Volume: theory against experiment

BaCu4S3 (Pnma)
- calculated, r2SCAN: 18.26 Å³/atom
- measured: 18.03 Å³/atom (diffraction)

Sc(NH3)2Cl3 (P-1)
- calculated, r2SCAN+rVV10: 13.18 Å³/atom
- measured: 13.80 Å³/atom (diffraction)

CuC8H16S4I (I4)
- calculated, r2SCAN+rVV10: 10.64 Å³/atom
- measured: 11.01 Å³/atom (150 K, diffraction)

cubic nickel iodine boracite (Ni3B7O13I)
- calculated, r2SCAN+U: 9.12 Å³/atom
- measured: 9.10 Å³/atom (diffraction)
- measured: 9.04 Å³/atom (diffraction)

C34H26 (P-1)
- calculated, CHGNet 0.3.0+D3(BJ) (machine-learned potential): 9.14 Å³/atom
- calculated, r2SCAN+rVV10: 9.35 Å³/atom
- calculated, rVV10: 9.404 Å³/atom
- measured: 10.47 Å³/atom (293 K, diffraction)
- measured: 10.18 Å³/atom (293 K, diffraction)

Na4Mn2O5 (Fddd)
- calculated, r2SCAN+U: 11.94 Å³/atom
- calculated, r2SCAN: 11.79 Å³/atom
- calculated, PBE+U: 12.6 Å³/atom
- measured: 12.05 Å³/atom (diffraction)

Nd3Si2O8Cl (C2/c)
- calculated, r2SCAN: 14.09 Å³/atom
- measured: 13.94 Å³/atom (diffraction)

Ba3Tb2P4S16 (Pbcn)
- calculated, PBE0: 25.59 Å³/atom
- calculated, PBE: 25.95 Å³/atom
- calculated, LDA: 23.16 Å³/atom
- measured: 24.74 Å³/atom (293 K, diffraction)